Calculated properties

formula  symmetry  case  theory  theoretical band gap [eV]  expt.
Cd1 In4 Li4 S6 Se4 Zn1  C2  -  HSE06  2.8  -
ZnGa2GeAs4  I-42m  -  G0W0 with spin-orbit coupling  1.2  -
MgSc2O4  Fd-3m  -  PBEsol  3.9  -
B4 Ba2 Ca1 O12 Sr3  P2/m  -  HSE06  5.3  -
Ca6 Mg1 O7  R-3  -  HSE06  5.5  -
Ca2 La2 Ni1 O8  P2<sub>1</sub>/c  -  DD-r²SCANH with spin-orbit coupling  3.3  -
As1 Cd3 Cl3  Pm  -  HSE06  1.7  -
Hg1 Mo2 Te4  R-3m  start: HSE06  G0W0@HSE06 with spin-orbit coupling  1.2  -
In2SiO5  C2/c  -  HSE06  3.5  -
As1 In7 P6  R3  -  r²SCAN+rVV10  0.9  -
As2 Na1 P6 Si4 Ta1 W1  Pmma  -  r²SCAN  0.4  -
N1 O1 Zr3  R-3  -  r²SCAN  0.0  -
Ba4 O6 Sn1  R-3c  -  HSE06  4.1  -
germanium arsenide  C2/m  -  r²SCANh  1.6  GeAs (monoclinic layered, C2/m): band gap = 0.8 eV (single crystal, 77 K, scanning tunnelling spectroscopy)
Al1 F3 O3 Rb1 Ta1  Ima2  -  HSE06  6.5  -
Ge1 Li3 Se2 Te1  P2<sub>1</sub>/c  -  r²SCAN+rVV10  1.8  -